Calculated properties

Ag1 Al2 Cu2 Rh3 in Pmmm
functional: r2SCAN
N(E) within ~0.2 eV of E_F: 0.348 states/eV per atom

Al1 Fe1 Ni5 in P4/mmm
functional: PET-OMat-S (machine-learned potential)
remark: not the ground state
V/N: 12.1 A^3/atom

Al1 Ga1 In4 N6 in P3
functional: HSE06@PBE
computed minimum direct energy gap: 1.417 eV

Cu2 Si2 U1 in P4/nmm, +3% isotropic strain within the (100) plane
functional: mBEEF
magnetic moment: 0.48 μB per atom
experiment: Cu2 Si2 U1 (I4/mmm): net moment = 0.35 μB/atom (at 2 K, by magnetisation measurements, on a single crystal)

B1 CdO
functional: r2SCAN
V/N: 13.2 A^3/atom
experiment: volume = 12.95 Å³/atom (diffraction)

Fe1 Lu4 Mg3 in P4/mmm
functional: PBEsol
remark: without LO-TO splitting
highest optical phonon frequency at Γ: 226 cm^-1

C20H12N4NiS8 in P-1, under 4 GPa pressure
functional: HISS
computed band gap E_g: 0.00 eV

Ni1 Pt3 in P4/mmm
functional: AM05
N(E) within ~0.2 eV of E_F: 1.583 states/eV per atom
average electron speed at the Fermi level: 3.161 10⁵ m/s
spin polarisation near the Fermi level: -21.14 %
maximum site-projected spin moment: 0.714 μB